DFT results

1. Cd3In2GaP3Se3 (space group Cm), at 1 GPa: MACE-MPA-0+D3(BJ) (machine-learned potential) volume 25.5 Å³ per atom
2. orthorhombic Sn3Si2 (space group Imm2): HSE12s volume 28.4 Å³ per atom
3. cubic ZrNi2Al (space group Fm-3m): LAK volume 14.6 Å³ per atom
4. orthorhombic Ti2Fe (space group Cmcm): r2SCAN meta-GGA volume 14.1 Å³ per atom
5. trigonal Na3In3SeS5 (space group P31m), at a pressure of 1.5 GPa: DFT (PBEsol) volume 20.8 Å³ per atom
6. monoclinic Sb4SeTe5 (space group C2/m): HSE06 hybrid DFT volume 33.7 Å³ per atom
7. rhombohedral GePTe3 (space group R-3), (0001) plane strained biaxially by +3%: DFT-LDA volume 27.4 Å³ per atom
8. orthorhombic CdHg3S3Te (space group Pmn2_1): r2SCAN meta-GGA volume 28.0 Å³ per atom
9. trigonal HfZrTiSe6 (space group P312): HSE06+D3(BJ) volume 22.6 Å³ per atom
10. trigonal CaAg2Te2 (space group P-3m1): DFT (PBEsol) volume 26.3 Å³ per atom
11. orthorhombic Ti3SnO8 (space group C222): PET-OMat-S (machine-learned potential) volume 12.4 Å³ per atom
12. cubic Si (space group Ia-3), at a pressure of 4 GPa: PET-OMAD-S (machine-learned potential) volume 17.2 Å³ per atom; vs experiment: Si (Ia-3) at ambient pressure: volume = 18.26 Å³/atom (diffraction)